Formula	Space group	Case	Functional	Remark	Result	experimental value
AgNaO₂	C2/m	+1.5% [010]/[100] shear strain	PBEsol	-	mean nearest-neighbor separation 2.097 Å; minimum first-shell distance around Na 2.387 Å; maximum first-shell Na–neighbour separation r_max 2.422 Å	-
O₅SiW	Pm	-	PBEsol	-	minimum first-shell distance around O 1.662 Å; maximum first-shell O–neighbour separation r_max 1.892 Å	-
Sc2InGaS6	Cm	-	HSE06	-	theoretical minimum direct band gap 2.737 eV	-
rock-salt NNb	-	-	PBEsol	doubtful: it includes the strain energy of another functional's geometry	E − E(WC-type) 163.4 meV atom⁻¹	-
GaSe₄Ta₄Te₄	F4̄3m	-	PBEsol	-	ΔH_f -0.59 eV per atom	-
Al₆O₁₂Te	R3̄	-	LDA	-	hole eff. mass (directional harmonic avg.) 1.112 m₀	-
GeMg₂O₆Ti	R3	-1% [0001] uniaxial strain	LDA	-	average transverse strain 0.212 %	-
I₂SbSe₁₆Ta₃	F222	-	PET-OMat-S (machine-learned potential)	-	VRH shear modulus G 5.59 GPa; aggregate Young's modulus Y (VRH) 14.88 GPa	-
Cu₃In₂O₆Y	C2/m	uniaxial [001] strain of +2.4%, laterally clamped	PBEsol	-	theoretical band gap 0.89 eV	-
Hg₂S₆TeZn₅	R3m	(0001)-plane biaxial strain: -1%	SevenNet-l3i5 (machine-learned potential)	-	mean atomic volume 23.1 Å^3/atom	-
SrZn2Ge2	I4/mmm	+2% uniaxial strain along [100]	PBEsol	-	N(E) within ~0.2 eV of E_F 0.226 states/eV per atom; strain energy 2.111 meV atom⁻¹; uniaxial stress (tension positive) 1.663 GPa	-
FeLa₂O₆Sc	P4/mmm	at a pressure of 9 GPa	LDA	-	magnetization M 0.21 μB per atom	-
HfTi2NbSi8	Amm2	-	LDA	doubtful: it includes the strain energy of another functional's geometry	ΔH_f -0.62 eV per atom	-
HgY	R3̄m	-	LDA	-	N(E) within ~0.2 eV of E_F 0.835 states/eV per atom; mean Fermi velocity ⟨v_F⟩ 5.261 10⁵ m/s; VRH shear modulus G 24.56 GPa; aggregate Young's modulus Y (VRH) 66.04 GPa; E − E(CsCl-type) 180.2 meV atom⁻¹; Poisson's ratio (Voigt–Reuss–Hill average) 0.344	-
GaCo6InN2	P4/mmm	-	PBEsol	-	N(E) within ~0.2 eV of E_F 0.761 states/eV per atom; spin polarization near E_F -20.71 %; largest local spin magnetic moment μ_spin 0.767 μB	-
CdPbTi₂	Pmmm	(001)-plane biaxial strain: -1.5%	PBEsol	-	mean atomic volume 18.6 Å^3/atom	-
NbO₆Sr₂Ti	P4/mmm	(110) biaxial strain, ε_∥ = +3%, ε_⊥ = 0	PET-OMAD-S (machine-learned potential)	-	strain energy 26.81 meV atom⁻¹; average in-plane stress (tensile positive) 10.75 GPa	-
wurtzite InP	P6₃mc	-	PBE	without LO-TO splitting	highest-frequency Γ mode without LO–TO splitting 314 cm-1	InP (zinc blende, F-43m): highest zone-centre phonon 305 cm⁻¹ (single crystal, 300 K, Raman scattering)
PHF2	P212121	-2% biaxial strain in the (001) plane	rev-vdW-DF2	doubtful	CBM effective mass 0.95 m₀	-
CaIrO₃	Cmcm	(001)-plane biaxial strain: -1%	RPBE	-	magnetization M 0.10 μB per atom	unstrained CaIrO3 (Cmcm): saturation moment per atom 0.008 μB (polycrystal, 5 K, SQUID magnetometry)
SbScSe₂Te	R3m	-	PBE+D3(BJ)	-	mean atomic volume 26.2 Å^3/atom	-
SiO2	P1	-1.2% biaxial strain in the (001) plane	GLLB-SC	-	theoretical minimum direct band gap 10.33 eV	unstrained SiO2 (P42/mnm): optical gap 8.75 eV (single crystal, 290 K, optical absorption threshold)
Ag₃Cu₃Sn₂	Pmm2	-	MACE-MPA-0 (machine-learned potential)	-	ΔH_f 0.06 eV per atom	-
CrFeGaZn	P4mm	-	SevenNet-0 (machine-learned potential)	-	stiffness matrix element C44 64.69 GPa; Poisson's ratio (Voigt–Reuss–Hill average) 0.345; polycrystalline P-wave velocity 4.875 km/s; transverse elastic wave velocity in the polycrystal 2.372 km/s; Debye temperature from elastic constants 338.5 K	-